DFT results

TiHfP (P-62m) was studied in r2SCAN, where its atomic volume equals 16.0 Å^3/atom. Within r2SCAN, Cd4SSe2Te (P-4m2) (+0.5% uniaxial strain along [001]) is found to have an atomic volume of 29.5 Å^3/atom. Within PBEsol, ordered Hf0.25Ti0.75O2 (C2/m) is found to have an atomic volume of 10.8 Å^3/atom. Within r2SCAN, Ca3Zn (Cmcm) is found to have an atomic volume of 34.4 Å^3/atom. Co9CrV2 (P4/mmm) was studied in r2SCAN, where its atomic volume equals 10.4 Å^3/atom. LuAu2 (P6/mmm) was studied in r²SCAN+D4, where its atomic volume equals 20.3 Å^3/atom. Within r2SCAN, Pd3Ba2O5 (Cmmm) (at p = 10 GPa) is found to have an atomic volume of 14.5 Å^3/atom. B-type Sc2O3 (C2/m) (at 1.5 GPa) was studied in HSE12s, where its atomic volume equals 10.8 Å^3/atom. When Sc2O3 (Ia-3) at ambient pressure is measured, the volume is 11.89 Å³/atom (296 K, diffraction). CuSiF6 (P-31c) was studied in r²SCAN+rVV10, where its atomic volume equals 10.2 Å^3/atom. Within r2SCAN, Sn3FeSr (I4mm) is found to have an atomic volume of 25.8 Å^3/atom. Within MACE-MPA-0 (machine-learned potential), Nb2Ti2CN (P3m1) is found to have an atomic volume of 13.4 Å^3/atom. Within PET-OMat-S (machine-learned potential), Ni5Pt2Fe2Mn (P4mm) is found to have an atomic volume of 12.3 Å^3/atom. PtLi2H6 (Fm-3m) (+1% uniaxial deformation along [110]) was studied in vdW-DF-C09, where its atomic volume equals 8.1 Å^3/atom. Zn3HgS2Se2 (R3m) was studied in MACE-MPA-0 (machine-learned potential), where its atomic volume equals 23.4 Å^3/atom. Within r2SCAN, TiV2Mn (Fm-3m) (remark: doubtful: a missing or small moment may come from starting with too little spin, or none) is found to have an atomic volume of 13.0 Å^3/atom. Within r2SCAN, Fe4CoNi2 (Fmm2) is found to have an atomic volume of 11.3 Å^3/atom.